Crystal  Symmetry  System  Method  Remark  Result  lab value
orthorhombic Ni2PdIn3  #65  ε_biax = +3% in the (001) plane  rSCAN  -  average DOS within approximately ±0.2 eV of the Fermi level 0.525 states/eV per atom; E_strained − E_unstrained 21.16 meV atom⁻¹; average in-plane stress (tensile positive) 5.781 GPa  -
NiAs-type MoN  P63/mmc  +0.8% biaxial strain in the (11-20) plane  DFT-PBEsol  -  average volume per atom 9.9 Å³ per atom  unstrained MoN (P63mc): volume = 10.01 Å³/atom (diffraction)
monoclinic PdCu5Sn2  #6  -1% axial strain in the [100] direction  DFT (r2SCAN)  -  average volume per atom 14.4 Å³ per atom  -
hexagonal NbSeTe  #186  -  DFT (r2SCAN)  -  average DOS within approximately ±0.2 eV of the Fermi level 0.950 states/eV per atom  -
monoclinic PdNi3Ge2Si2  #6  ε_biax = -2% in the (001) plane  PET-MAD-S 1.6 (machine-learned potential)  -  E_strained − E_unstrained 7.647 meV atom⁻¹; average in-plane stress (tensile positive) -4.582 GPa  -
hexagonal Li3As  #194  -  HSE06@PBE  -  calculated minimum direct energy gap 2.565 eV  -
GeSb2Se2Te2  -  2D sheet  PBE0@PBE  doubtful  electron affinity 4.61 eV  -
ScNbO4  P-4m2  -  MACE-MPA-0+D3(BJ) (machine-learned potential)  -  formation energy per atom -3.10 eV per atom  -